## Hf1 Re1 Ta1 Zn1 (space group F$\bar{4}$3m)
PBEsol results
remark: doubtful
density of states within about 0.2 eV of the Fermi level: 0.283 states/eV per atom

## Al3 Ni2 (space group R$\bar{3}$m), uniaxial strain ε = +1% along [0001]
PBE results
density of states within about 0.2 eV of the Fermi level: 0.641 states/eV per atom
energy relative to the unstrained cell: 0.781 meV/atom
uniaxial stress, positive in tension: 1.402 GPa

## Ag1 Al1 La4 Sn2 (space group C2/m)
PBEsol results
density of states within about 0.2 eV of the Fermi level: 0.701 states/eV per atom

## antiperovskite Gd$_3$AlC, +0.5% (001) biaxial strain
LDA results
density of states within about 0.2 eV of the Fermi level: 0.526 states/eV per atom
spin polarisation near the Fermi level: -18.22 %
largest spin moment on one atom: 6.953 μB

## As1 I1 Sn2 (space group R$\bar{3}$m), P = 6 GPa
LDA results
density of states within about 0.2 eV of the Fermi level: 0.165 states/eV per atom
mean Fermi velocity: 6.250 10⁵ m/s

## Mo1 W3 (space group Fm$\bar{3}$m), keeping the Nb$_3$Mo lattice
r2SCAN results
density of states within about 0.2 eV of the Fermi level: 0.486 states/eV per atom

## LaVMo2 (space group P2/m), on the lattice of HfVMo2
PBEsol results
density of states within about 0.2 eV of the Fermi level: 1.025 states/eV per atom
mean Fermi velocity: 3.232 10⁵ m/s

## NbWMo2S5Se3, sheet, +2% biaxial strain in its plane
vdW-DF-cx results
density of states within about 0.2 eV of the Fermi level: 0.289 states/eV per atom

## cubic zirconium(III) nitride
r2SCAN results
density of states within about 0.2 eV of the Fermi level: 0.323 states/eV per atom
mean Fermi velocity: 10.49 10⁵ m/s

## Ge2 Ni1 Pt3 Si2 (space group Pm), uniaxial strain ε = +2.4% along [010]
PBE results
density of states within about 0.2 eV of the Fermi level: 0.292 states/eV per atom
uniaxial stress, positive in tension: 3.094 GPa

## MgScLuGe2 (space group Cmmm)
r2SCAN results
density of states within about 0.2 eV of the Fermi level: 0.252 states/eV per atom

## B2 LiHg, keeping the LiIn lattice
PBE results
density of states within about 0.2 eV of the Fermi level: 0.333 states/eV per atom
mean Fermi velocity: 11.14 10⁵ m/s

## Ag3In (space group P-6m2)
WC results
density of states within about 0.2 eV of the Fermi level: 0.267 states/eV per atom
mean Fermi velocity: 11.32 10⁵ m/s

## PdAuSn8 (space group C222)
LAK results
remark: doubtful
density of states within about 0.2 eV of the Fermi level: 0.354 states/eV per atom

## P4 Re3 V1 (space group Pmm2)
r2SCAN results
density of states within about 0.2 eV of the Fermi level: 0.365 states/eV per atom

## NiB (space group P63/mmc), on the lattice of RhB
WC results
density of states within about 0.2 eV of the Fermi level: 0.655 states/eV per atom
mean Fermi velocity: 3.800 10⁵ m/s
largest spin moment on one atom: 0.000 μB

## Cu2 Mg1 O3 (space group Imm2)
PBE results
density of states within about 0.2 eV of the Fermi level: 0.794 states/eV per atom
largest spin moment on one atom: 0.530 μB
expt.: Cu2 Mg1 O3 (Pmmn): ordered moment 0.32 μB (for Cu)

## H6 Hg1 Pb2 (space group I4/mmm)
PBEsol results
density of states within about 0.2 eV of the Fermi level: 0.172 states/eV per atom

## Ag3Sb (space group Pmm2)
LDA results
density of states within about 0.2 eV of the Fermi level: 0.265 states/eV per atom
mean Fermi velocity: 9.514 10⁵ m/s

## Ge1 Ni1 Pd3 Si3 (space group Pm)
PBEsol results
density of states within about 0.2 eV of the Fermi level: 0.274 states/eV per atom

## alpha-manganese monotelluride (space group P6$_3$/mmc)
WC results
remark: doubtful
density of states within about 0.2 eV of the Fermi level: 0.157 states/eV per atom

## Mo1 S3 Se3 Sn2 (space group P3m1)
LDA (VWN) results
remark: doubtful
density of states within about 0.2 eV of the Fermi level: 0.213 states/eV per atom

## S6 Sr2 V1 Zr1 (space group P$\bar{3}$m1)
PBE results
density of states within about 0.2 eV of the Fermi level: 0.381 states/eV per atom
spin polarisation near the Fermi level: 56.30 %
largest spin moment on one atom: 0.569 μB

## Cd2SSe (space group C2/m)
PBEsol results
remark: doubtful
density of states within about 0.2 eV of the Fermi level: 0.074 states/eV per atom

## Al1 Be1 (space group P$\bar{6}$m2), P = 6 GPa
revPBE results
density of states within about 0.2 eV of the Fermi level: 0.365 states/eV per atom
mean Fermi velocity: 12.13 10⁵ m/s

## alpha-Sn (space group Fd-3m)
WC results
density of states within about 0.2 eV of the Fermi level: 0.078 states/eV per atom

## rock-salt titanium(III) nitride
LDA results
density of states within about 0.2 eV of the Fermi level: 0.404 states/eV per atom
mean Fermi velocity: 7.302 10⁵ m/s

## Co1 Fe1 (space group P$\bar{6}$m2)
LDA results
remark: doubtful
density of states within about 0.2 eV of the Fermi level: 1.852 states/eV per atom
mean Fermi velocity: 2.433 10⁵ m/s

## Nb1 Se3 Te1 Ti1 (space group P3m1), +1.5% (0001) biaxial strain
rev-vdW-DF2 results
density of states within about 0.2 eV of the Fermi level: 0.965 states/eV per atom
energy relative to the unstrained cell: 4.506 meV/atom
mean in-plane stress, positive in tension: 2.150 GPa

## fcc nickel
PBEsol results
density of states within about 0.2 eV of the Fermi level: 1.720 states/eV per atom
mean Fermi velocity: 2.803 10⁵ m/s
spin polarisation near the Fermi level: -79.53 %
largest spin moment on one atom: 0.680 μB
expt.: ordered moment 0.62 μB (for Ni, neutron scattering)

## Mg6CuSn (space group Amm2), +1% biaxial strain in the (001) plane
PBE+D3(BJ) results
density of states within about 0.2 eV of the Fermi level: 0.360 states/eV per atom

## caesium-I, uniaxial strain ε = -2.4% along [001]
optB88-vdW results
density of states within about 0.2 eV of the Fermi level: 1.306 states/eV per atom
mean Fermi velocity: 5.448 10⁵ m/s